| compound | space group | system | observed | functional | remark | result |
|---|---|---|---|---|---|---|
| MoB2 | P63/mmc | - | MoB2 (phase not stated): band gap 0 eV (a metal, no gap) | rev-vdW-DF2 | - | theoretical band gap 0.00 eV |
| CaCdGeP2 | P63mc | - | - | PBEsol | doubtful | elastic constant C44 23.73 GPa; Poisson's ratio (Hill average) 0.353; longitudinal speed of sound in a polycrystal 4.279 km/s; transverse speed of sound in a polycrystal 2.041 km/s; elastic Debye temperature 241.5 K |
| Mg2TiGeO6 | R3 | uniaxial strain ∥ [0001]: +0.5% | - | rigid-ion Morse (force field) | - | volume 10.3 Å³/atom |
| Fe2GeO | Cmmm | - | - | MACE-MPA-0 (machine-learned potential) | doubtful: it relaxed to a cell whose proportions differ from the given one's by over 8% | bulk modulus 124 GPa |
| PtNiAl3 | P3m1 | - | - | PBEsol | - | density of states within about 0.2 eV of the Fermi level 0.213 states/eV per atom |
| B1 KBr | - | - | band gap 7.3 eV (threshold of recombination-luminescence excitation) | r²SCAN | - | theoretical band gap 5.07 eV |
| La2FeAlO6 | P4/mmm | - | - | LDA | doubtful | spin polarisation near the Fermi level -77.62 % |
| RbAuC2N2 | R-3 | -0.8% biaxial strain in the (0001) plane | - | PBE | - | energy relative to the unstrained cell 0.198 meV/atom; mean in-plane stress, positive in tension -0.070 GPa |
| L10 FeNi | - | ε_biax = +1% in the (001) plane | unstrained Fe0.5Ni0.5 (alloy, Fm-3m): ordered moment 2.54 μB (single crystal, for Fe, 300 K, disordered, neutron scattering) | PBEsol | - | density of states within about 0.2 eV of the Fermi level 0.646 states/eV per atom; mean Fermi velocity 4.551 10⁵ m/s; spin polarisation near the Fermi level -37.97 %; largest spin moment on one atom 2.563 μB; energy relative to the unstrained cell 1.759 meV/atom; mean in-plane stress, positive in tension 2.833 GPa |
| CdZn3S2Te2 | Cmm2 | uniaxial strain ∥ [001]: +0.5% | - | PBEsol | - | volume 24.8 Å³/atom |
| MgGe2Sn3O6 | P4mm | - | - | r²SCAN | doubtful: it includes the strain energy of another functional's geometry | formation energy -1.48 eV/atom |
| GeSi5 | P3m1 | at a pressure of 1 GPa | - | Tersoff (force field) | - | volume 20.2 Å³/atom |
| Ge5Si9 | R3m | -1.5% biaxial strain in the (0001) plane | - | PBEsol | - | volume 20.4 Å³/atom |
| wurtzite GaN | - | ε_biax = +1.5% in the (11-20) plane | unstrained GaN (wurtzite, P63mc): band gap 3.42 eV (300 K) | HSE06@PBE | - | theoretical smallest direct gap 2.659 eV |
| SnPtS3Se | P3m1 | -2.4% biaxial strain in the (0001) plane | - | LDA | - | theoretical band gap 0.39 eV |
| Hg2ZnTe3 | Imm2 | ε_biax = +1.5% in the (010) plane | - | LDA | - | volume 31.5 Å³/atom |
| ZrTa2C3 | P-3m1 | - | - | MACE-MPA-0 (machine-learned potential) | - | volume 11.7 Å³/atom |
| GeSi2O6 | C2 | uniaxial strain ∥ [100]: +2.4% | - | PBEsol | - | longest distance from O to its first shell of neighbours 1.745 Å; mean transverse strain -0.502 % |
| InGaZnO4 | R3m | - | - | PBEsol | doubtful | hole mass (harmonic mean over directions) 1.000 m_e |
| ordered Mo0.5W0.5S2 | P-6m2 | - | - | r²SCAN+D3(BJ) | - | lattice constant a 3.169 Å; lattice constant c 12.36 Å; density 6.304 g/cm³; mean distance to the nearest neighbour 2.403 Å |
| hexagonal WSi2 | P6222 | - | - | PW91 | doubtful: the gap is so narrow that the bands may be crossed or inverted | theoretical smallest direct gap 0.621 eV |
| vacancy-ordered double perovskite Cs2SnCl6 | Fm-3m | +1.6% uniaxial strain along [001] | unstrained Cs2SnCl6 (vacancy-ordered double perovskite, Fm-3m): band gap 3.9 eV | HSE06@PBE | - | theoretical smallest direct gap 3.957 eV |
| ordered Ge0.25Si0.75 | Pmn21 | ε_biax = +3% in the (010) plane | - | HSE06@PBE | doubtful: the step to a band edge, which was taken from another method's bands, may not hold here | theoretical smallest direct gap 0.909 eV |
| rutile-type MnF2 | - | - | shear modulus 30 GPa (single crystal, Voigt-Reuss-Hill average of measured single-crystal constants), Poisson's ratio 0.349 (rutile, 293 K, Hill average of single-crystal constants, pulse ultrasonic), longitudinal speed of sound 5.777 km/s (rutile, 298 K, isotropic Hill average from single-crystal elastic constants, ultrasonic pulse), transverse speed of sound 2.802 km/s (rutile, 298 K, isotropic Hill average from single-crystal elastic constants, ultrasonic pulse), Debye temperature 393 K (from elastic constants) | CHGNet 0.3.0 (machine-learned potential) | - | shear modulus (Hill average) 23.63 GPa; Young's modulus (Hill average) 62.73 GPa; Poisson's ratio (Hill average) 0.327; longitudinal speed of sound in a polycrystal 4.957 km/s; transverse speed of sound in a polycrystal 2.511 km/s; elastic Debye temperature 350.0 K |